DFT results

## monoclinic Bi4SnS7 (space group No. 8), -4.5% uniaxial strain along [100]
DFT-r2SCAN results
hole effective mass (harmonic mean over directions): 0.342 mₑ
E_strained − E_unstrained: 6.025 meV per atom
uniaxial stress (tension positive): -1.593 GPa

## Y2Cu2O5 (space group P42/m)
DFT-HSE06 results
computed energy gap: 0.00 eV

## hexagonal TaMoS2Se2 (space group No. 187), -0.8% biaxial strain in the (0001) plane
rVV10 results
mean density of states in a window of roughly ±0.2 eV centred on E_F: 0.477 states/eV per atom

## orthorhombic ordered Sc3Te0.5Se0.5 (space group No. 38), +1% biaxial strain in the (001) plane
DFT-r2SCAN results
a: 8.839 Å
b: 3.722 Å
unit-cell edge length c: 11.09 Å
density ρ: 4.336 g/cm3
mean distance to the closest neighbouring atom: 2.859 Å
distance from scandium to the closest atom in its first coordination shell: 2.789 Å

## monoclinic Ni2Au2TeO6 (space group No. 12)
DFT-PBEsol results
remark: not the ground state
mean density of states in a window of roughly ±0.4 eV centred on E_F: 0.111 states/eV per atom
spin polarisation near the Fermi level: -4.77 %
maximum local spin moment: 1.516 μB

## tetragonal MnAl (space group No. 123), +1.2% biaxial strain in the (001) plane
DFT-PBEsol results
remark: not the ground state
total magnetic moment per atom: 0.00 Bohr magnetons per atom

## orthorhombic Nb3B4 (space group No. 71), -1% biaxial strain in the (100) plane
PET-OMat-S (machine-learned potential) results
atomic volume: 10.5 Å^3/atom
measured: unstrained Nb3B4 (Immm): volume 10.97 Å³/atom (diffraction)

## monoclinic Pt3TaSe8 (space group No. 12), at 6 GPa
HSE06+D3(BJ) results
mean density of states in a window of roughly ±0.4 eV centred on E_F: 0.247 states/eV per atom

## orthorhombic CuRuMoW (space group No. 25), at 7.5 GPa
PET-MAD-S 1.6 (machine-learned potential) results
atomic volume: 13.8 Å^3/atom

## Hf3GeO8 (space group I-42m)
DFT-HSE06 results
computed direct band gap: 6.571 eV
Voigt–Reuss–Hill shear modulus: 49.54 GPa
Young's modulus E in the Hill approximation: 138.6 GPa
stiffness matrix element C11: 395.5 GPa
stiffness matrix element C12: 225.7 GPa
stiffness matrix element C13: 121.2 GPa

## monoclinic AlIn5P4Sb2 (space group No. 8)
vdW-DF-C09 results
remark: doubtful: it includes the strain energy of another functional's geometry
formation energy from the elements: -0.13 eV atom⁻¹

## orthorhombic HfAg2Cs2S4 (space group No. 21), on the lattice of Cs2Na2HfS4
DFT-HSE06 results
m_e*: 0.38 mₑ

## monoclinic C6H3Cl3 (space group No. 15)
r²SCAN+D3(BJ) results
hole effective mass (harmonic mean over directions): 1.952 mₑ

## orthorhombic AlScY2N4 (space group No. 47)
DFT-r2SCAN results
atomic volume: 12.6 Å^3/atom

## Na2Mg2AsP (space group P-4m2)
DFT-HSE06 results
computed direct band gap: 2.000 eV
hole effective mass (harmonic mean over directions): 0.341 mₑ

## rhombohedral In4ZnP4Se (space group No. 160)
DFT-PBEsol results
hole effective mass (harmonic mean over directions): 0.143 mₑ

## SnSiCo6Ge4 (space group P6/mmm)
MS-PBEl results
remark: doubtful: it includes the strain energy of another functional's geometry
formation energy from the elements: -0.23 eV atom⁻¹

## hexagonal Mo2TaTe6 (space group No. 187)
DFT-r2SCAN results
mean density of states in a window of roughly ±0.2 eV centred on E_F: 0.300 states/eV per atom

## Mg4Zn3O7 (space group R-3m), R-3m order with 29% unlike pairs
DFT-PBEsol results
atomic volume: 9.5 Å^3/atom

## tetragonal Fe6W2SiGe3 (space group No. 107), +1.2% biaxial strain in the (001) plane
DFT-r2SCAN results
atomic volume: 11.9 Å^3/atom

## tetragonal Fe9Co2Mn (space group No. 123)
MEAM (force field) results
stiffness matrix element C44: 88.53 GPa
ν_H: 0.395
longitudinal acoustic velocity (polycrystalline average): 5.504 km s⁻¹
polycrystalline transverse sound velocity: 2.296 km s⁻¹
Debye temperature derived from elastic moduli: 340.3 K

## monoclinic NbInO4, -2% biaxial strain in the (001) plane
DFT-r2SCAN results
E_strained − E_unstrained: 9.519 meV per atom
direction-averaged in-plane stress σ_ip (positive for tension): -6.127 GPa

## monoclinic C2H9N11O8 (space group No. 15)
vdW-DF3-opt2 results
hole effective mass (harmonic mean over directions): 5.618 mₑ

## tetragonal NbNaO3 (space group No. 99)
SevenNet-0 (machine-learned potential) results
atomic volume: 13.2 Å^3/atom
measured: NbNaO3 (Pbcm): volume 11.89 Å³/atom (diffraction)